Q: What does MACE-MPA-0+D3(BJ) (machine-learned potential) give for GaAl₂P₃ (space group Imm2, #44)?
A: The average volume per atom is 20.2 A^3/atom.

Q: What does SevenNet-0 (machine-learned potential) give for monoclinic GaAlO3 (space group C2/m)?
A: The average volume per atom is 10.4 A^3/atom.

Task: estimate the rigid-ion Morse (force field) result for petedunnite (CaZnSi2O6) (space group C2/c).
Answer: average volume per atom 11.1 A^3/atom
In experiments on CaZnSi2O6 (C2/c), the volume is 11.18 Å³/atom (diffraction).

Task: estimate the DFT-r2SCAN result for Au4Al5Ga3 (space group P-43m).
Answer: average volume per atom 18.2 A^3/atom

Q: What does PET-OMAD-S (machine-learned potential) give for Ti₂SiGe (space group C2/m, #12)?
A: The average volume per atom is 14.9 A^3/atom.

Q: What does DFT-PBEsol give for CsCl-type TiOs?
A: The average volume per atom is 14.3 A^3/atom.
In experiments on TiOs (Pm-3m), the volume is 14.61 Å³/atom (diffraction).

Task: estimate the DFT-PBE result for Al₂PAs (space group Pmn2₁, #31).
Answer: average volume per atom 22.2 A^3/atom

Task: estimate the LDA+U result for zirconium titanate (space group I4̄m2, #119).
Answer: average volume per atom 12.7 A^3/atom

Q: What does PBE+D3(BJ) give for Janus PtSSe (space group P3m1, #156)?
A: The average volume per atom is 18.4 A^3/atom.

Q: What does DFT-PBEsol give for Sr₃Fe₂O₅ (space group Immm, #71)?
A: The average volume per atom is 13.4 A^3/atom.

Q: What does DFT-r2SCAN give for Mg4Ni3 (space group C2/m)?
A: The average volume per atom is 15.9 A^3/atom.

Q: What does r2SCAN+SOC give for gallium(III) antimonide (space group P4/nmm, #129) (remark: doubtful: it relaxed to a cell whose proportions differ from the given one's by over 8%)?
A: The average volume per atom is 26.8 A^3/atom.